Simulation summary

Q: What does r²SCANh give for N substituting for O (site 1 of 3) in Mg5ZnO6 (P-4m2) (1 in 12)?
A: The computed max. energy gap near E<sub>F</sub> is 2.393 eV, the computed occupied-unoccupied gap is 2.393 eV, the total spin magnetic moment of the cell is 1 Bohr magnetons and the maximum local spin moment is 0.547 Bohr magnetons.

Q: What does WC give for a neutral C-on-N antisite defect in a sheet of CuC<sub>4</sub>N<sub>2</sub>H<sub>4</sub>Cl<sub>2</sub> (supercell of 26 atoms)?
A: The computed max. energy gap near E<sub>F</sub> is 0.987 eV and the computed occupied-unoccupied gap is 0.682 eV.

Task: estimate the r²SCAN result for a Sn-for-Al substitution (site 3 of 4) in triclinic Al4GaInSb6 (No. 1) (1 of 8 replaced).
Answer: computed max. energy gap near E<sub>F</sub> 0.423 eV and computed occupied-unoccupied gap 0.000 eV

Q: What does HSE06+D3(BJ) give for a neutral I vacancy in YHBrI (R3m) (28-atom cell)?
A: The computed max. energy gap near E<sub>F</sub> is 2.203 eV, the computed occupied-unoccupied gap is 1.321 eV, the total spin magnetic moment of the cell is 1 Bohr magnetons and the maximum local spin moment is 0.141 Bohr magnetons.

Task: estimate the LDA result for c-zirconium(IV) nitride (I-43d, #220).
Answer: computed max. energy gap near E<sub>F</sub> 0.609 eV and computed occupied-unoccupied gap 0.609 eV
Measurements on it find a band gap of 1.6 eV (cubic (c-Zr3N4)).

Q: What does HISS give for Te substituting for Se in Cd2OSe (Pnma) (12.5% Te)?
A: The computed max. energy gap near E<sub>F</sub> is 0.615 eV and the computed occupied-unoccupied gap is 0.615 eV.

Q: What does HSE give for neutral interstitial Li in Rb<sub>2</sub>PtAs<sub>2</sub> (rubidium platinum arsenide) (C2/c, #15) (supercell of 30 atoms)?
A: The computed max. energy gap near E<sub>F</sub> is 0.700 eV, the computed occupied-unoccupied gap is 0.700 eV, the total spin magnetic moment of the cell is 1 Bohr magnetons and the maximum local spin moment is 0.169 Bohr magnetons.

Q: What does GGA-PBEsol give for magnesium sulfide (MgS) (Pmmn, #59)?
A: The computed max. energy gap near E<sub>F</sub> is 3.239 eV and the computed occupied-unoccupied gap is 3.239 eV.

Q: What does r²SCAN+D3(BJ)-ATM give for Ge substituting for B in SrB2C2 (I4/mcm) (1 in 16)?
A: The computed max. energy gap near E<sub>F</sub> is 0.537 eV and the computed occupied-unoccupied gap is 0.000 eV.

Q: What does HISS give for a Fe atom occupying a Ni lattice site in nickel tantalate (NiTa<sub>2</sub>O<sub>6</sub>) (P4<sub>2</sub>/mnm, #136) (substitution level 1/4) (remark: doubtful)?
A: The computed max. energy gap near E<sub>F</sub> is 2.941 eV.

Task: estimate the HSE result for Pt substituting for Sb (3-fold site) in stibnite Sb2S3 (Pnma) (1 in 16).
Answer: computed max. energy gap near E<sub>F</sub> 1.439 eV and computed occupied-unoccupied gap 0.000 eV
In experiments on undoped Sb2S3 (orthorhombic stibnite, Pnma), the band gap is 1.7 eV (single crystal, optical absorption).

Q: What does DD-r²SCANH give for Au substituting for Cu in CuC4NH3I (P-1) (1 in 4)?
A: The computed max. energy gap near E<sub>F</sub> is 2.430 eV and the computed occupied-unoccupied gap is 2.430 eV.
Experimentally, undoped CuC4NH3I (P-1) has a band gap of 2.28 eV (powder, diffuse reflectance).